Simulation summary

According to r2SCAN+rVV10, cubic zinc disulfide (ZnS2) (Pa-3) has a theoretical minimum vertical gap between the valence and conduction bands of 1.92 eV.

At the OFR2 level, C14 Cr2Ti (P63/mmc) shows an enthalpy of formation of -0.1 eV per atom.

According to revPBE, BaGa2Ge2O8 (P21/c) has an electronic contribution to the dielectric constant of 3.03.

According to OFR2, α-beryllium hydride (Ibam) has a cell parameter a of 4.070 Å, a unit-cell parameter b of 8.904 Å and a length of lattice vector c of 7.620 Å. Experimentally, BeH2 (Ibam) has a = 4.16, b = 9.082, c = 7.707 Å (diffraction, on the paper's own axes).